Simulation summary

MACE-MPA-0 (machine-learned potential) predicts that Hf3Zr3C2N2 in R32 (1 + 1 superlattice) has a bulk modulus B of 210 GPa.
MACE-MPA-0 (machine-learned potential) gives Zr2CSe MAX phase a bulk modulus B of 151 GPa.
SevenNet-l3i5 (machine-learned potential) predicts that Y6AlGaC2 in Fm-3m, #225 (1/1 superlattice) has a bulk modulus B of 81 GPa.
PBE+D3(BJ) gives SrCaH4 in P4/mmm (1 + 1 superlattice) a bulk modulus B of 41 GPa.
MACE-MPA-0 (machine-learned potential) gives TaNb2C3 in Cm a bulk modulus B of 320 GPa.
GGA-PBEsol gives diamond-cubic germanium in Fd-3m, #227 a bulk modulus B of 68 GPa. In experiments on Ge (Fd-3m), the bulk modulus is 77 GPa (diamond cubic).
MACE-MPA-0 (machine-learned potential) predicts that LaCeBr6 in P-6, #174 has a bulk modulus B of 24 GPa.
SevenNet-0 (machine-learned potential) predicts that TaNb5C6 in P-62m has a bulk modulus B of 299 GPa.
MACE-MPA-0 (machine-learned potential) gives GeCAs2O in Cc, #9 a bulk modulus B of 35 GPa.
PET-OMAD-S (machine-learned potential) predicts that Sc2V2AlGaAs2 in P2_1, #4 (2/2 superlattice) has a bulk modulus B of 113 GPa.
SevenNet-l3i5+D3(BJ) (machine-learned potential) gives HfZrTiSnO8 in P2 (1 + 1 superlattice) a bulk modulus B of 174 GPa.
EAM (force field) gives FePdPt2 in P4/mmm, #123 a bulk modulus B of 260 GPa.
PET-OMat-S (machine-learned potential) predicts that Ta3Nb3Sb2 in R-3, #148 (2/2 superlattice) has a bulk modulus B of 165 GPa.
MACE-MPA-0+D3(BJ) (machine-learned potential) gives wurtzite gallium(III) arsenide in P6_3mc, #186 a bulk modulus B of 76 GPa. Measurements on GaAs (F-43m) find a bulk modulus of 74.8 GPa.
PET-MAD-S 1.6 (machine-learned potential) gives Cd2ZnHgSe2Te2 in Pm, #6 (1/1 superlattice) a bulk modulus B of 44 GPa.
PET-OMat-S (machine-learned potential) predicts that Mg3Zn3S2Se4 in P-4m2 (1 + 1 superlattice) has a bulk modulus B of 53 GPa.
SevenNet-0 (machine-learned potential) predicts that BaPbHf2O6 in P4/mmm, #123 has a bulk modulus B of 165 GPa.
MACE-MPA-0 (machine-learned potential) gives Sr2SeSO6 in Pm, #6 (1/1 superlattice) a bulk modulus B of 55 GPa.
MACE-MPA-0 (machine-learned potential) gives Pt2NiPdSi2 in P-4m2 (1 + 1 superlattice) a bulk modulus B of 171 GPa.
MACE-MPA-0 (machine-learned potential) predicts that Pt2GeSi in Pmn2_1, #31 has a bulk modulus B of 171 GPa.
PET-MAD-S 1.6 (machine-learned potential) predicts that Pb2CSi in R3m, #160 has a bulk modulus B of 57 GPa.
PET-MAD-S 1.6 (machine-learned potential) gives WSiGe in Cmmm, #65 (1/1 superlattice) a bulk modulus B of 191 GPa.
r²SCAN gives CsCl-type LiAg in Pm-3m a bulk modulus B of 46 GPa.
SevenNet-0 (machine-learned potential) gives Zr2Sn2S4SeTe3 in Pm, #6 (2/2 superlattice) a bulk modulus B of 23 GPa.
SevenNet-0 (machine-learned potential) gives PdIrCo4Pt2 in P2/c, #13 (2/2 superlattice) a bulk modulus B of 204 GPa.
r²SCAN+rVV10 predicts that BeBrCl in Ima2, #46 (1/1 superlattice) has a bulk modulus B of 13 GPa.
PET-OMat-S (machine-learned potential) gives SrPdPt in Imma, #74 (1/1 superlattice) a bulk modulus B of 95 GPa.
PET-OMat-S (machine-learned potential) gives Hf3Zr3AlSn in R3 (1 + 1 superlattice) a bulk modulus B of 98 GPa.
SevenNet-l3i5 (machine-learned potential) gives Mg2LiAu in P-3m1, #164 (3/3 superlattice) a bulk modulus B of 44 GPa.
MACE-MPA-0 (machine-learned potential) predicts that PtPdGeSi in Pm has a bulk modulus B of 149 GPa.
MACE-MPA-0 (machine-learned potential) gives MgCdGe2As4 in I-4, #82 (1/1 superlattice) a bulk modulus B of 55 GPa.
Stillinger-Weber (force field) predicts that CdHgZn2Se2Te2 in Pc (2 + 2 superlattice) has a bulk modulus B of 54 GPa.